Simulation summary

With HSE03, we obtain for Sc3InN4 in I4/mmm a theoretical minimum direct band gap of 1.591 eV.
With HSE06@PBE, we obtain for BaMgS2 in R-3m a theoretical minimum direct band gap of 3.664 eV.
With PBE, we obtain for B2 MgAg in Pm-3m (at 6 GPa) an electronic DOS in a window of about ±0.2 eV centered on the Fermi energy of 0.262 states/eV per atom and an average Fermi velocity of 13.44 10⁵ m/s.
With revPBE, we obtain for BaSrZr2O6 in Amm2 (remark: doubtful: it includes the strain energy of another functional's geometry) a heat of formation of -3.11 eV/atom.
With r2SCAN, we obtain for InSc2BN4 in Cm (+1.5% equibiaxial strain in (010), other strain components zero) a theoretical minimum direct band gap of 1.121 eV.
With SevenNet-l3i5+D3(BJ) (machine-learned potential), we obtain for GeSSe in P3m1 ((0001) plane strained biaxially by -2.4%) a mean atomic volume of 19.7 Å³/atom.
With PBE, we obtain for a 2D form of CdBr2 (strained +1.5% along both in-plane axes) an E_strain of 1.997 meV/atom and an average in-plane stress (tensile positive) of 0.499 N/m.
With PBE, we obtain for NbAs in I4_1md an elastic stiffness coefficient c44 of 80.58 GPa.
Calculations on Ge3Si in R3m ((10-10) plane strained biaxially by -2%) with PBE (remark: without LO-TO splitting) yield a highest phonon wavenumber at q = 0 (without LO–TO splitting) of 400 cm⁻¹.
With r2SCAN, we obtain for dhcp Al in P63/mmc (+1.5% shear strain between [1-100] and [11-20]) a theoretical band gap of 0.00 eV. In experiments on unstrained Al (Fm-3m), the band gap is 0 eV (a metal, no gap).
Calculations on GeSc2SeTe3 in Imm2 (uniaxially strained by +1.5% along [001]) with PBE (remark: doubtful: the gap is so narrow that the bands may be crossed or inverted) yield a theoretical band gap of 0.08 eV.
With PBE+D3(BJ), we obtain for ZnTe in F-43m (+3% equibiaxial strain in (001), other strain components zero) (remark: doubtful) a mean electronic dielectric constant ε∞ of 9.161. In experiments on unstrained ZnTe (F-43m), the electronic permittivity is 7.28 (300 K).
Calculations on W3MoSe4Te4 in Cm with rSCAN yield a CBM effective mass of 0.50 m_e.
Calculations on WMoSe4 in P-3m1 with rev-vdW-DF2 yield a mean atomic volume of 20.5 Å³/atom.
Calculations on PtNiAl3 in P3m1 (at 12 GPa) with LDA yield an electronic DOS in a window of about ±0.2 eV centered on the Fermi energy of 0.193 states/eV per atom.
With PBEsol, we obtain for Zn3P2 in Ia-3 (pressure: 15 GPa) a mean atomic volume of 15.6 Å³/atom. Experimentally, Zn3P2 (P42/nmc) at ambient pressure has a volume of 18.59 Å³/atom (diffraction).
Calculations on Ga4C3 in R-3m with PET-OMAD-S (machine-learned potential) yield a min. optical phonon freq. at Γ (imag. as negative) of 89.74 cm⁻¹.
With PBEsol, we obtain for a 2D form of SnGeO4 (-1.6% uniaxial strain along the shortest lattice vector) an EA of 5.42 eV.
With GLLB-SC, we obtain for As2STe2 in R3m a CBM effective mass of 0.08 m_e.
Calculations on Pt3PdSi4 in Pm (-1.5% uniaxial strain along [100]) with PBEsol yield a first-shell Pt bond distance (max.) of 2.919 Å and an average transverse strain of 0.486 %.
With rSCAN, we obtain for HfNbGe2Si2 in C2 an electronic DOS in a window of about ±0.2 eV centered on the Fermi energy of 0.270 states/eV per atom.
Calculations on FeCo2Pt3Ni2 in P4mm with RPBE yield a total magnetic moment per atom of 1.12 μ_B/atom.
Calculations on Zn4As2Se in P-6m2 with MACE-MPA-0 (machine-learned potential) yield a heat of formation of -0.21 eV/atom.
Calculations on ZrSi2O6 in C222 (+2% uniaxial strain along [100]) with optB88-vdW (remark: doubtful) yield a hole effective mass mh* harmonically averaged over directions of 2.401 m_e.
Calculations on SrTiO3 in Imma ((001) plane strained biaxially by -1.6%) with LDA yield a theoretical minimum direct band gap of 1.968 eV. In the lab, unstrained SrTiO3 (Pm-3m) shows a smallest direct gap of 3.74 eV (photoelectrolysis quantum efficiency).
Calculations on YAl2 in Fd-3m with PBEsol (remark: without LO-TO splitting) yield a highest phonon wavenumber at q = 0 (without LO–TO splitting) of 398 cm⁻¹.
Calculations on NaLaTi2O6 in P4/mmm with LAK yield a theoretical band gap of 2.62 eV.
With PBEsol, we obtain for In2CTe in R3m (+0.5% biaxial strain in the (0001) plane) an a of 3.967 Å, a unit cell dimension c of 21.63 Å, a mass per unit volume of 6.239 g/cm^3, an average nearest-neighbour interatomic distance of 2.365 Å, a shortest center-to-vertex distance in the In coordination polyhedron of 2.173 Å and a first-shell In bond distance (max.) of 2.315 Å.
With PBE, we obtain for W3AlMo2N6 in Cm ([001]–[010] shear strain: +0.75%) an electronic DOS in a window of about ±0.4 eV centered on the Fermi energy of 0.323 states/eV per atom, an E_strain of 0.379 meV/atom and a σ_shear of 1.605 GPa.
Calculations on MnFePd3Ni3 in P-4m2 (-0.5% biaxial strain in the (001) plane) with PET-OMat-S (machine-learned potential) yield an E_strain of 0.429 meV/atom and a mean in-plane stress σ∥ (positive = tensile) of -1.070 GPa.
Calculations on CsPbClBr2 in P4/mmm with PBE+D3(BJ) yield a heat of formation of -1.54 eV/atom.
With PBEsol, we obtain for BVO4 in I-4 (+1.6% uniaxial deformation along [110], cell otherwise fixed) a theoretical band gap of 2.86 eV.